First-principles data

caustic soda in No. 160 | DFT (r2SCAN) | computed band gap: 4.39 eV
Sr2CPNIBr in Pm | DD-r2SCANH | computed band gap: 4.69 eV
Ag3Pd3Sn2 in R3m, +6.75% shear strain between [0001] and [1-100] | LAK | computed band gap: 0.00 eV
Hf₂SnGeO₈ in No. 119, +1.5% shear strain between [110] and [001] | DFT (PBEsol) | computed band gap: 3.14 eV
Rb₂CdGeSe₄ in No. 82, +3% shear strain between [100] and [001] | evGW0@r2SCAN | computed band gap: 3.15 eV
B8 barium monoxide, -2.4% biaxial strain in the (11-20) plane | hybrid DFT (HSE06) | computed band gap: 3.81 eV; vs experiment: unstrained BaO (phase not stated): band gap 3.98 eV (2 K, direct, at X)
Nb₂Sn₃Se₁₀ in No. 12, on the lattice of Nb2Sn3S10 | HSE06+D3(BJ) | computed band gap: 0.00 eV
K₂TiN₂ in No. 164, -2.4% biaxial strain in the (0001) plane | hybrid DFT (HSE06) | computed band gap: 0.00 eV
V₂TaC₂ in No. 15, on the lattice of Zr2TaC2 | BEEF-vdW | computed band gap: 0.00 eV
C28H14O6 in P21/c, at 8 GPa | DFT (r2SCAN) | computed band gap: 0.45 eV
β-trilithium nitride, +3% shear strain between [11-20] and [1-100] | GLLB-SC | computed band gap: 3.42 eV; vs experiment: unstrained Li3N (hexagonal alpha-Li3N, P6/mmm): band gap 2.18 eV (single crystal, optical measurement)
Ru₆Zn₅P in No. 71 | DFT (PBEsol) | computed band gap: 0.00 eV
Pd2GeSe6 in C2/m | MS-PBEl | computed band gap: 0.00 eV
HfNiSi₃ in No. 65 | DFT (PBEsol) | computed band gap: 0.00 eV
K₄AuI₂Cl in No. 10 | GW (G₀W₀@r2SCAN) | computed band gap: 5.47 eV
MgCd₃S₂Se₂ in No. 160, +3% biaxial strain in the (0001) plane, other dimensions held | hybrid DFT (HSE06) | computed band gap: 1.03 eV